According to r2SCAN, orthorhombic Y2OsC2 [Pnma, no. 62] has an elongation of the equilibrium shape of 1.12, a flatness of the equilibrium shape of 1.01, a share of the equilibrium shape on its main form of face of 33 %, a mean surface energy of the equilibrium shape of 1.545 J/m², a formation energy of a 5 nm particle of -0.293 eV per atom and a sphericity of the equilibrium shape of 0.92.
According to r2SCAN, monoclinic Ba8SrAu4ReO16 [Pm, no. 6] has a formation energy of -2.1 eV/atom.
At the r2SCAN level, KAuTl [Pnma] shows a shear modulus of 9 GPa and a Young's modulus of 25 GPa.
According to r2SCAN, the (20-3) surface of Zr6Mn7 [C2/m] has a surface energy of 1.9 J/m2.
According to an optimally tuned hybrid (PBE-based), monoclinic bismuth diselenide (BiSe2) [C2/m, no. 12] has a tuned share of exact exchange at short range of 23.4 % and a spread of the Wannier function that it's tuned on of 3.67 Å².
At the r2SCAN level, orthorhombic Co7Ge [Pmm2, no. 25] shows a largest atomic moment of 1.95 μB, a magnetisation of 1.58 T, a size of the spin polarisation at Fermi level of 55 % and a lead of parallel spins over the best other order of 111 meV per magnetic atom.
According to r2SCAN+rVV10, TlAuTe3 [P21/m] has a formation energy of -0.1 eV/atom.
According to r2SCAN, hexagonal Ca2Pt8Si [P-6m2, no. 187] has a calculated band gap of 0.0 eV.
According to r2SCAN+rVV10, the (110) surface of fluorite-type CoSi2 [Fm-3m] (no spin) has a work function of 5.0 eV. In experiments on CoSi2 (Fm-3m), the work function is 4.62 eV (polycrystal).
According to r2SCAN, orthorhombic Sc3Mn4Ge4(121) [Immm, no. 71] has a surface energy of 1.2 J/m2.
According to r2SCAN+rVV10, orthorhombic Sc7SbSe5 [Cmcm, no. 63] has a shear modulus of 43 GPa and a Young's modulus of 111 GPa.
At the r2SCAN+rVV10 level, tetragonal Ba3Nb2O7 [I4/mmm, no. 139] shows a formation energy of -3.1 eV/atom.
At the r2SCAN level, tetragonal La2Pt4ZnSi3(112) [P-4m2, no. 115] (remark: on (112), with the saddle 0.67 eV below the gas) shows a barrier to splitting gaseous H2S in r2SCAN of 0.00 eV.
According to r2SCAN, orthorhombic Sc3Ni4Ge4 [Immm, no. 71] has a volume of 15 Å³/atom.
According to r2SCAN+rVV10, orthorhombic Tm2Te5 [Cmcm, no. 63] has a density of 8.06 g/cm³, an energy above competing phases of 28 meV/atom and a states at Fermi level of 0.16 per eV per atom.
At the r2SCAN level, copper metaborate CuB2O4 shows a bulk modulus of 190 GPa.
According to r2SCAN+rVV10, monoclinic Sm3SbO3 [C2/m, no. 12] has a volume of 20 Å³/atom. Experiment gives Sm3SbO3 (C2/m) a volume of 19.74 Å³/atom (293 K, diffraction).
According to PBEsol, rhombohedral TiMoC2 [R-3m, no. 166] has a calculated band gap of 0.0 eV.
According to r2SCAN+U+rVV10, tetragonal Cs4Mn3Cl10 [I4/mmm, no. 139] has a shear modulus of 12 GPa and a Young's modulus of 31 GPa.
According to r2SCAN, monoclinic CaMgF4 [P21/c, no. 14] has a density of 3.15 g/cm³, an energy above competing phases of 25 meV/atom and a cohesive energy of 5.23 eV/atom.
At the r2SCAN+rVV10 level, tetragonal RaInAlSe4 [P4/nbm, no. 125] (remark: no self-trapped carrier was found) shows a hole self-trapping energy of 0.00 eV.
At the r2SCAN level, rhombohedral K2Sn2O3 shows an electronic permittivity by r2SCAN of 4.56.
At the py-sc-fermi, on r2SCAN's energies with HSE06's band edges level, orthorhombic dicalcium germanide shows a log10 of the free electrons per cm³ at 300 K of 19.7, a Fermi level at 300 K, below the conduction-band bottom of -0.11 eV and a log10 of the dissolved donor atoms per cm³ of 19.7.
According to r2SCAN, the (001) surface of ZrTa2C2 [Immm] has a surface energy of 2.8 J/m2.
According to r2SCAN, monoclinic Li4CrO5 [C2/c, no. 15] has a magnetic moment of 0.0 μB/atom.
According to r2SCAN, tetragonal HfZn2Al [P4/mmm, no. 123] has a bulk modulus of 115 GPa.
According to PBEsol, tetragonal Cr3Si4 [I4/mmm, no. 139] has a shear modulus of 66 GPa and a Young's modulus of 178 GPa.
At the LDA level, the (021) surface of Nb3N [Pnma] shows a surface energy of 2.9 J/m2.
At the HSE06 level, orthorhombic Cu2SiTeS2 [Imm2, no. 44] shows a calculated band gap of 1.5 eV.
According to r2SCAN, monoclinic TaNb5C6 [C2/m, no. 12] has a volume of 11 Å³/atom.
According to PET-MAD, monoclinic NiPt3Si4 [P21/m, no. 11] (temperature: 1600) has a difference between the largest and the smallest expansion along the cell's axes, from 300 K to 1600 K, in dynamics under a universal potential of 12.8 10⁻⁶/K.
At the r2SCAN level, rhombohedral Mg18Zn8WO27(01-12) [R-3m, no. 166] shows a surface energy of 0.9 J/m2.